| Crystal | Symmetry | System | expt. | Method | Remark | Theoretical E_g [eV] |
|---|---|---|---|---|---|---|
| NbPd₂(010) surface | Immm, #71 | d_slab = 11.7 Å | - | TASK | - | 0.00 |
| Ag₃PTe₄(100) surface | Pmn2₁, #31 | d_slab = 17.3 Å | - | SOGGA | - | 0.59 |
| Nb₂CoIr | Pmn2₁, #31 | - | - | PBEsol+DMFT | - | 0.00 |
| Hf₃Ti₂TaN₆ | C2/m, #12 | - | - | HSE06 | - | 0.00 |
| BiInSe₃(001) surface | Pnma, #62 | d_slab = 13.5 Å | BiInSe3 (alloy, R-3m): band gap 0.85 eV (film, optical) | HSE06 | - | 1.99 |
| TlGeI₃(010) surface | Pnma, #62 | d_slab = 4.3 Å | - | sX-LDA | - | 3.08 |
| BaPdSi3 | I4mm | (100) surface, 4.4 Å film | - | HSE06 | - | 0.00 |
| MgLaGa₂Al(100) surface | I4̄m2, #119 | d_slab = 6.5 Å | - | HSE06 | - | 0.00 |
| Ta₅Ru(010) surface | Cmmm, #65 | d_slab = 20.5 Å | - | LDA | - | 0.00 |
| Pt5Cu | Cmmm | (010) surface, 5.8 Å film | - | r²SCAN | - | 0.00 |
| Pt₈Ga | I4/mmm, #139 | - | - | PBEsol | - | 0.00 |
| RaCrS₂ | - | (001) slab, ~9 Å thick, indexed on the ordered crystal's axes | - | HSE06 | doubtful | 0.80 |
| SnCdHg₂S₄ | I4̄, #82 | - | - | optB86b-vdW | - | 0.84 |
| SnHg₃S₄ | P4̄3m, #215 | - | - | HISS+SOC | - | 1.18 |
| Ni₄CuAl₃(110) surface | P4/mmm, #123 | d_slab = 8.1 Å | - | HSE06 | - | 0.00 |
| Cs₂ReFBr₅(100) surface | I4mm, #107 | d_slab = 7.5 Å | - | r2SCAN+D3(BJ) | not the ground state | 1.78 |
| AgCuIn2Se4 | I-42m | (100) surface, 11.8 Å film | AgCuIn2Se4 (alloy, I-42d): band gap 1.14 eV (film, optical absorption) | HSEsol | - | 0.93 |
| BaSrAu₄ | - | (100) slab, ~7 Å thick ({11-20} of the parent hexagonal lattice) | - | HSE06 | - | 0.00 |
| KYTe₂(101̄0) surface | R3̄m, #166 | d_slab = 5.1 Å | - | HSE06 | - | 1.38 |
| CaMgAg₅(100) surface | I4̄m2, #119 | d_slab = 3.5 Å | - | PBEsol | - | 0.00 |
| PtCoGe | - | (010) slab, ~9 Å thick, indexed on the ordered crystal's axes | - | PBEsol | - | 0.00 |
| full-Heusler TiNi₂Sn(110) surface | - | d_slab = 8.5 Å | bulk TiNi2Sn (Heusler, Fm-3m): band gap 0 eV (a metal, no gap) | r2SCAN+rVV10 | - | 0.00 |
| BaS₃(010) surface | Aea2, #41 | d_slab = 8.6 Å | BaS3 (P-421m): band gap 2.51 eV (nanostructure, diffuse reflectance) | PBEsol | - | 1.48 |
| MgNiO3 | R-3 | (0001) surface, 13.5 Å film | - | HISS | - | 3.38 |